Calculated properties

ordered Ga0.5In0.5N (No. 166) was studied in DFT (PBEsol), where its mean atomic volume equals 11.0 Å^3/atom.
fluorite-type TiH2 (pressurized to 2 GPa) was studied in PET-OMAD-S (machine-learned potential), where its mean atomic volume equals 6.9 Å^3/atom. When TiH2 (Fm-3m) at ambient pressure is measured, the volume is 7.25 Å³/atom (diffraction).